Calculated properties

crystal, space group, theory, result, experiment
In6S7, No. 11, hybrid DFT (HSE06), calculated energy band gap 0.83 eV, "band gap = 0.64 eV (single crystal, electrical conductivity and Hall coefficient against temperature)"
GaVSe4, No. 30, PET-OMAD-S (machine-learned potential), G_Hill 30.08 GPa; VRH Young's modulus 79.55 GPa; Poisson's ratio from the Hill-averaged bulk and shear moduli 0.322; isotropic aggregate VP 4.367 km/s; transverse sound velocity vt of the polycrystalline aggregate 2.236 km/s; Debye characteristic temperature from elastic data 274.4 K, -
Au3AlSbAs, No. 11, DFT (PBEsol), density of states within about 0.4 eV of the Fermi energy 0.392 states/eV per atom, -
NbRu2In, Fm-3m, hybrid DFT (HSE06), ΔHf -0.52 eV atom⁻¹, -